Calculated properties

1. CsMnBiCl6 (space group P312): PBEsol+SOC magnetic moment per atom 0.56 μ_B/atom
2. SnReS4 (space group #12): r²SCAN-L magnetic moment per atom 0.42 μ_B/atom
3. VCu5 (space group Cmmm): DFT (LDA) magnetic moment per atom 0.35 μ_B/atom
4. CuNiO2 (space group C2/m), spins up-up-down: LDA+U magnetic moment per atom 0.09 μ_B/atom
5. InFeGaF6 (space group #5), ↑↓↑↓ spin order: WC magnetic moment per atom 0.00 μ_B/atom
6. TaCoNi2Al4 (space group #123): DFT (r2SCAN) magnetic moment per atom 0.16 μ_B/atom
7. In3Na2TiO6 (space group #12): hybrid DFT (HSE06) magnetic moment per atom 0.08 μ_B/atom
8. MnCo5Tl6 (space group #65), (001) biaxial strain, ε_∥ = +2%, ε_⊥ = 0: hybrid DFT (HSE06) magnetic moment per atom 1.24 μ_B/atom
9. PbVO3 (space group #11), opposite spins on successive (010) layers: optB88-vdW magnetic moment per atom 0.00 μ_B/atom
10. BaNiO2 (space group P3121): hybrid DFT (HSE06) magnetic moment per atom 0.50 μ_B/atom
11. CrPtF6 (space group #2), opposite spins on successive (010) layers: HISS magnetic moment per atom 0.00 μ_B/atom
12. L12 Fe3Ga (space group Pm-3m): DFT (PBEsol) magnetic moment per atom 1.71 μ_B/atom
13. MgCr5Te8 (space group #216): HSEsol magnetic moment per atom 1.14 μ_B/atom
14. IrCo8 (space group #139): hybrid DFT (HSE06) (remark: doubtful: the cell isn't fully relaxed) magnetic moment per atom 1.88 μ_B/atom
15. FePd3 (space group #123): OFR2 magnetic moment per atom 0.00 μ_B/atom; vs experiment: FePd3 (Pm-3m): saturation moment per atom 1.147 μB (experimental moment per unit cell)
16. chromous sulfide (space group #194): DFT (LDA) magnetic moment per atom 0.00 μ_B/atom
17. L10 NiMn (space group #123), lattice fixed to that of RuMn: DFT (LDA) magnetic moment per atom 0.00 μ_B/atom
18. Cs2KMoBrCl5 (space group I4mm): hybrid DFT (HSE06) magnetic moment per atom 0.30 μ_B/atom
19. Co7MnNi2 (space group #156): DFT (r2SCAN) magnetic moment per atom 1.74 μ_B/atom
20. Gd3Pb7 (space group #65), lattice fixed to that of Gd3Sn7: HSEsol magnetic moment per atom 2.13 μ_B/atom
21. UAsTe (space group #129), (001) biaxial strain, ε_∥ = +4.5%, ε_⊥ = 0: DFT (LDA) magnetic moment per atom 0.74 μ_B/atom; vs experiment: unstrained UAsTe (I4/mmm): saturation moment per atom 0.43 μB (magnetization)
22. IrCoAl2 (space group #123), ε_biax = +3% in the (001) plane: DFT (LDA) magnetic moment per atom 0.00 μ_B/atom
23. FePtNi14 (space group #38), ε_biax = -0.75% in the (100) plane: DFT (PBEsol) magnetic moment per atom 0.71 μ_B/atom
24. Mn4FePtNi4 (space group #99): DFT (r2SCAN) magnetic moment per atom 2.17 μ_B/atom
25. GdSH (space group #129), P = 6 GPa: r²SCAN+SOC magnetic moment per atom 2.33 μ_B/atom
26. CePt2Zn3 (space group P6/mmm): DFT (r2SCAN) magnetic moment per atom 0.17 μ_B/atom
27. NbCo5PtAl (space group Amm2): DFT (LDA) magnetic moment per atom 0.52 μ_B/atom
28. Zn2CrS4 (space group #39): BEEF-vdW magnetic moment per atom 0.29 μ_B/atom
29. manganic oxide (space group #148), ε_biax = -2% in the (0001) plane: SCAN+rVV10 magnetic moment per atom 1.60 μ_B/atom
30. MnRh2Ga (space group Fm-3m), spins up-up-down-down: DFT (PBEsol) magnetic moment per atom 0.00 μ_B/atom
31. perovskite SrVO3: DFT (PBEsol) (remark: doubtful: the k-mesh, or the interpolation on it, may be too coarse) magnetic moment per atom 0.07 μ_B/atom
32. MnFe6Al5 (space group Cmmm), -3% biaxial strain in the (001) plane: DFT (PBEsol) (remark: doubtful) magnetic moment per atom 0.34 μ_B/atom